Simulation summary

crystal & space group & system & experimental value & method & remark & result \\
\hline
Al5Ga2 & #12 & - & - & PET-OMAD-S (machine-learned potential) & - & G_Hill 22.02 GPa; VRH Young's modulus 60.09 GPa \\
As4LaSr2Ta & #12 & - & - & MACE-MPA-0 (machine-learned potential) & - & G_Hill 34.45 GPa; VRH Young's modulus 86.51 GPa; polycrystalline Poisson's ratio ν (Hill average) 0.256; longitudinal sound speed in the polycrystalline material 4.121 km/s; isotropic aggregate V_S 2.362 km/s; Debye temperature from elastic constants 261.3 K \\
zinc-blende GaAs & F-43m & - & shear modulus 46.6 GPa, Young's modulus 117 GPa, C11 119 GPa (300 K), C12 53.8 GPa (zincblende, 300 K, recommended value), C44 59.4 GPa (zincblende, single crystal, pure), Poisson's ratio 0.24 & GFN1-xTB (tight binding) & - & G_Hill 29.85 GPa; VRH Young's modulus 75.96 GPa; second-order elastic constant C11 83.79 GPa; second-order elastic constant C12 41.61 GPa; second-order elastic constant C44 37.66 GPa; polycrystalline Poisson's ratio ν (Hill average) 0.273 \\
CaO7Zn6 & #44 & - & - & rigid-ion Morse (force field) & - & G_Hill 28.52 GPa; VRH Young's modulus 79.86 GPa; polycrystalline Poisson's ratio ν (Hill average) 0.400; longitudinal sound speed in the polycrystalline material 5.724 km/s; isotropic aggregate V_S 2.337 km/s; Debye temperature from elastic constants 340.6 K \\
GaNi3SbZn3 & #38 & - & - & SevenNet-l3i5 (machine-learned potential) & - & G_Hill 23.06 GPa; VRH Young's modulus 65.11 GPa; polycrystalline Poisson's ratio ν (Hill average) 0.412; longitudinal sound speed in the polycrystalline material 4.303 km/s; isotropic aggregate V_S 1.667 km/s; Debye temperature from elastic constants 232.9 K \\
HI3K4 & #123 & - & - & PBE+D3 & - & G_Hill 5.85 GPa; VRH Young's modulus 15.05 GPa; second-order elastic constant C11 18.33 GPa; second-order elastic constant C12 10.94 GPa; second-order elastic constant C13 3.88 GPa \\
wurtzite InN & - & at 3 GPa & InN (P63mc): C11 225 GPa (film, grazing-incidence inelastic x-ray scattering), C13 108 GPa (film, grazing-incidence inelastic x-ray scattering), C33 265 GPa (film, grazing-incidence inelastic x-ray scattering); InN (wurtzite, P63mc) at ambient pressure: C12 104 GPa (300 K) & GFN1-xTB (tight binding) & - & G_Hill 28.46 GPa; VRH Young's modulus 77.25 GPa; second-order elastic constant C11 131.5 GPa; second-order elastic constant C12 70.36 GPa; second-order elastic constant C13 65.67 GPa; second-order elastic constant C33 144.9 GPa \\
As2Sb2S3Te3 & C2/m & - & - & PBE+D3(BJ) & - & G_Hill 25.92 GPa; VRH Young's modulus 63.29 GPa \\
Cd6MgSeTe6 & #8 & - & - & PET-OMAD-S (machine-learned potential) & - & G_Hill 13.05 GPa; VRH Young's modulus 35.32 GPa; polycrystalline Poisson's ratio ν (Hill average) 0.353; longitudinal sound speed in the polycrystalline material 3.228 km/s; isotropic aggregate V_S 1.538 km/s; Debye temperature from elastic constants 160.3 K \\
ordered AlTe0.5Se0.5 & #160 & - & - & PBE+D3(BJ) & - & G_Hill 17.70 GPa; VRH Young's modulus 43.87 GPa; second-order elastic constant C11 81.40 GPa; second-order elastic constant C12 20.90 GPa; second-order elastic constant C13 9.95 GPa \\
C2CoMnO6 & #148 & - & - & PET-OMat-S (machine-learned potential) & - & G_Hill 50.22 GPa; VRH Young's modulus 129.7 GPa; second-order elastic constant C11 214.1 GPa; second-order elastic constant C12 79.76 GPa; second-order elastic constant C13 65.29 GPa; second-order elastic constant C33 123.7 GPa \\
O3Y2 & #115 & - & O3Y2 (Ia-3): shear modulus 66.3 GPa (single crystal, 295 K, Brillouin spectroscopy), Young's modulus 174 GPa (ceramic) & DFT-r2SCAN & - & G_Hill 47.94 GPa; VRH Young's modulus 126.6 GPa; second-order elastic constant C11 199.4 GPa; second-order elastic constant C12 109.5 GPa; second-order elastic constant C13 56.68 GPa \\
ordered Sc0.5Ga0.5N & #166 & - & - & DFT-PBEsol & - & G_Hill 132.4 GPa; VRH Young's modulus 330.3 GPa; second-order elastic constant C11 430.7 GPa; second-order elastic constant C12 128.8 GPa; second-order elastic constant C13 98.18 GPa \\
ordered Ga0.5Al0.5P & #115 & - & - & GFN1-xTB (tight binding) & - & G_Hill 36.14 GPa; VRH Young's modulus 92.40 GPa; second-order elastic constant C11 123.2 GPa; second-order elastic constant C12 32.45 GPa; second-order elastic constant C13 52.86 GPa; second-order elastic constant C33 102.2 GPa \\
O6ThZr2 & #12 & - & - & MACE-MPA-0 (machine-learned potential) & - & G_Hill 57.58 GPa; VRH Young's modulus 150.4 GPa; polycrystalline Poisson's ratio ν (Hill average) 0.306; longitudinal sound speed in the polycrystalline material 5.766 km/s; isotropic aggregate V_S 3.049 km/s; Debye temperature from elastic constants 409.6 K \\
Al2CuPt & #10 & - & - & MACE-MPA-0 (machine-learned potential) & - & G_Hill 53.96 GPa; VRH Young's modulus 144.5 GPa; polycrystalline Poisson's ratio ν (Hill average) 0.339; longitudinal sound speed in the polycrystalline material 4.939 km/s; isotropic aggregate V_S 2.437 km/s; Debye temperature from elastic constants 335.7 K \\
O6Ti3V & #6 & - & - & PET-OMat-S (machine-learned potential) & doubtful: it relaxed to a cell whose proportions differ from the given one's by over 8% & G_Hill 48.78 GPa; VRH Young's modulus 126.8 GPa \\
FMg2MoN2 & #187 & - & - & PET-MAD-S 1.6 (machine-learned potential) & - & G_Hill 60.77 GPa; VRH Young's modulus 162.4 GPa; second-order elastic constant C11 297.0 GPa; second-order elastic constant C12 78.94 GPa; second-order elastic constant C13 86.38 GPa; second-order elastic constant C33 405.4 GPa \\
AlGa4N6Y & #8 & - & - & SevenNet-l3i5 (machine-learned potential) & - & G_Hill 69.95 GPa; VRH Young's modulus 182.2 GPa; polycrystalline Poisson's ratio ν (Hill average) 0.302; longitudinal sound speed in the polycrystalline material 6.820 km/s; isotropic aggregate V_S 3.631 km/s; Debye temperature from elastic constants 520.6 K \\
ordered Cd0.2Hg0.8S & #156 & - & - & Stillinger-Weber (force field) & - & G_Hill 27.21 GPa; VRH Young's modulus 71.91 GPa; second-order elastic constant C11 105.4 GPa; second-order elastic constant C12 49.70 GPa; second-order elastic constant C13 45.52 GPa; second-order elastic constant C33 110.7 GPa \\
Ga3NAs2 & I-4m2 & - & - & DFT-PBEsol & - & G_Hill 48.04 GPa; VRH Young's modulus 122.4 GPa; second-order elastic constant C11 164.3 GPa; second-order elastic constant C12 46.18 GPa; second-order elastic constant C13 66.19 GPa; second-order elastic constant C33 127.1 GPa \\
C2Mo2NbTa & #156 & P3m1-ordered, unlike-pair fraction 30% & - & PET-OMat-S (machine-learned potential) & - & G_Hill 115.9 GPa; VRH Young's modulus 299.8 GPa; second-order elastic constant C11 435.6 GPa; second-order elastic constant C12 131.7 GPa; second-order elastic constant C13 154.9 GPa; second-order elastic constant C33 418.0 GPa \\
Na2TiMoO6 & P4/mmm & - & - & DFT-PBE & - & G_Hill 96.34 GPa; VRH Young's modulus 242.9 GPa; second-order elastic constant C11 387.6 GPa; second-order elastic constant C12 73.87 GPa; second-order elastic constant C13 70.25 GPa; second-order elastic constant C33 324.9 GPa \\
ordered Hf0.5Ti0.5B & #11 & - & - & PET-OMat-S (machine-learned potential) & - & G_Hill 154.5 GPa; VRH Young's modulus 362.6 GPa; polycrystalline Poisson's ratio ν (Hill average) 0.173; longitudinal sound speed in the polycrystalline material 6.718 km/s; isotropic aggregate V_S 4.223 km/s; Debye temperature from elastic constants 606.6 K \\
S2SeSn3 & #164 & using the Pb3S2Se cell parameters & - & DFT-PBEsol & - & G_Hill 28.59 GPa; VRH Young's modulus 69.90 GPa; second-order elastic constant C11 78.11 GPa; second-order elastic constant C12 20.33 GPa; second-order elastic constant C13 28.18 GPa; second-order elastic constant C33 68.33 GPa \\
GaSb & #166 & - & GaSb (F-43m): Young's modulus 85 GPa (polycrystal, 298 K); GaSb (phase not stated): shear modulus 34.2 GPa (isotropic average) & DFT-PBEsol & - & G_Hill 28.67 GPa; VRH Young's modulus 72.16 GPa; second-order elastic constant C11 90.14 GPa; second-order elastic constant C12 30.42 GPa; second-order elastic constant C13 26.35 GPa; second-order elastic constant C33 102.0 GPa \\
Cu2HgZr & #225 & - & - & MACE-MPA-0 (machine-learned potential) & - & G_Hill 48.42 GPa; VRH Young's modulus 128.0 GPa; second-order elastic constant C11 150.6 GPa; second-order elastic constant C12 104.6 GPa; second-order elastic constant C44 79.25 GPa; polycrystalline Poisson's ratio ν (Hill average) 0.322 \\
CuGa2LiSe4 & #82 & - & - & SevenNet-l3i5 (machine-learned potential) & - & G_Hill 19.05 GPa; VRH Young's modulus 49.95 GPa; second-order elastic constant C11 60.01 GPa; second-order elastic constant C12 34.79 GPa; second-order elastic constant C13 36.38 GPa; second-order elastic constant C33 61.48 GPa \\
CdS & #186 & using the CdSe cell parameters & unstrained CdS (P63mc): shear modulus 15 GPa, C11 90.7 GPa, C12 54 GPa; unstrained CdS (hexagonal, P63mc): Young's modulus 42 GPa (293 K, polycrystal average from single-crystal data), C13 46.2 GPa (single crystal, constant electric field) & DFT-PBEsol & - & G_Hill 19.48 GPa; VRH Young's modulus 48.79 GPa; second-order elastic constant C11 60.28 GPa; second-order elastic constant C12 21.47 GPa; second-order elastic constant C13 16.32 GPa \\
Bi5Sb3 & #160 & - & - & DFT (LDA) & - & G_Hill 22.43 GPa; VRH Young's modulus 57.68 GPa; second-order elastic constant C11 89.65 GPa; second-order elastic constant C12 33.43 GPa; second-order elastic constant C13 29.91 GPa; second-order elastic constant C33 53.09 GPa \\
Mn & #225 & - & Mn (I-43m): shear modulus 76.4 GPa, Young's modulus 197.7 GPa (polycrystal, 298 K) & SevenNet-0 (machine-learned potential) & - & G_Hill 44.70 GPa; VRH Young's modulus 126.7 GPa; second-order elastic constant C11 277.2 GPa; second-order elastic constant C12 241.3 GPa; second-order elastic constant C44 80.89 GPa \\
AlGaIn2Sb4 & #25 & - & - & PET-OMAD-S (machine-learned potential) & - & G_Hill 23.13 GPa; VRH Young's modulus 59.06 GPa \\